orthorhombic ordered PbSe0.5Te0.5 (space group No. 31), Te-site Cl (ClTe), 1 in 8 by HSE => computed maximum gap around the Fermi energy 0.634 eV, computed ε(lowest unoccupied) − ε(highest occupied) 0.000 eV; vs experiment: undoped PbSe0.5Te0.5 (alloy, Fm-3m): band gap = 0.3 eV (300 K, optical gap)
Sc3Ga2Al3N8 (space group P3m1), Fe substituting for Ga (site 2 of 2), 1 in 6 by DD-r2SCANH => computed maximum gap around the Fermi energy 3.742 eV, computed ε(lowest unoccupied) − ε(highest occupied) 3.742 eV, net spin magnetic moment per cell 5 Bohr magnetons, largest atomic spin magnetic moment 3.967 Bohr magnetons
triclinic Ni2B2ClF9 (space group No. 1), middle pair by HSE (remark: not the ground state) => computed maximum gap around the Fermi energy 4.503 eV, computed ε(lowest unoccupied) − ε(highest occupied) 4.503 eV, net spin magnetic moment per cell 8 Bohr magnetons, largest atomic spin magnetic moment 1.809 Bohr magnetons
magnesium metasilicate post-perovskite (space group No. 63), Mg-site Ca (CaMg), 1 in 12 by HSE => computed maximum gap around the Fermi energy 6.951 eV, computed ε(lowest unoccupied) − ε(highest occupied) 6.951 eV; vs experiment: undoped MgSiO3 (enstatite, Pbca): band gap = 8.8 eV (300 K, normal-incidence specular reflectance)
tetragonal zinc gallium selenide (space group No. 111) by DFT-LDA => computed maximum gap around the Fermi energy 1.058 eV, computed ε(lowest unoccupied) − ε(highest occupied) 1.058 eV; vs experiment: ZnGa2Se4 (phase not stated): band gap = 2.2 eV (298 K, approximate value)
rhombohedral GaAl6P2As5 (space group No. 160) by HSE => computed maximum gap around the Fermi energy 1.985 eV, computed ε(lowest unoccupied) − ε(highest occupied) 1.985 eV
monoclinic Li4Ca3Si2N6 (space group No. 12), N-site O (ON) (4-fold site), 1 in 12 by HSE => computed maximum gap around the Fermi energy 3.374 eV, computed ε(lowest unoccupied) − ε(highest occupied) 0.000 eV
orthorhombic Rb2Li4SbBi (space group No. 25), neutral Rb self-interstitial (Rb_i), 32-atom cell by HSE => computed maximum gap around the Fermi energy 0.960 eV, computed ε(lowest unoccupied) − ε(highest occupied) 0.000 eV
tetragonal cesium tetrachloropalladate(II) (space group No. 123), Cs-site Rb (RbCs), 25% Rb by MS2 => computed maximum gap around the Fermi energy 2.229 eV, computed ε(lowest unoccupied) − ε(highest occupied) 2.229 eV
wolframite-type nickel molybdate by HISS (remark: not the ground state) => computed maximum gap around the Fermi energy 3.921 eV, computed ε(lowest unoccupied) − ε(highest occupied) 3.921 eV, largest atomic spin magnetic moment 1.773 Bohr magnetons; vs experiment: band gap = 1.7 eV (polycrystal, 295 K, optical reflectance edge); NiMoO4 (C2/m): ordered moment = 1.62 μB (for Ni, 1.5 K, neutron powder diffraction)
rhombohedral Cs4HgP2 (space group No. 166), neutral Hg on the P site (HgP), 28-atom cell by r²SCAN => computed maximum gap around the Fermi energy 0.550 eV, computed ε(lowest unoccupied) − ε(highest occupied) 0.000 eV
rhombohedral CaBi2ZrO6 (space group No. 146), neutral O self-interstitial (O_i), 30-atom cell by HSE => computed maximum gap around the Fermi energy 4.051 eV, computed ε(lowest unoccupied) − ε(highest occupied) 4.051 eV
tetragonal digallium pentatelluride (space group No. 87), Te-site Mg (MgTe) (4-fold site), 1 in 40 by HSE => computed maximum gap around the Fermi energy 1.709 eV, computed ε(lowest unoccupied) − ε(highest occupied) 1.709 eV; vs experiment: Ga2Te5 (I4/m): smallest direct gap = 1.36 eV (film, optical absorption corrected for scattering)
NbVO5 (space group Pnma), Ge substituting for Nb, 1 in 4 by HSE => computed maximum gap around the Fermi energy 3.143 eV, computed ε(lowest unoccupied) − ε(highest occupied) 0.000 eV
Cs2N3Br (space group P4/mbm) by HSE => computed maximum gap around the Fermi energy 5.162 eV, computed ε(lowest unoccupied) − ε(highest occupied) 5.162 eV
monoclinic strontium tungstate (space group No. 15), Sr-site Ta (TaSr), 1 in 4 by HSE (remark: doubtful: a hybrid seldom loses a moment, so this one has probably kept a false state from its start) => computed maximum gap around the Fermi energy 3.530 eV, computed ε(lowest unoccupied) − ε(highest occupied) 0.000 eV, net spin magnetic moment per cell 0.028 Bohr magnetons, largest atomic spin magnetic moment 0.004 Bohr magnetons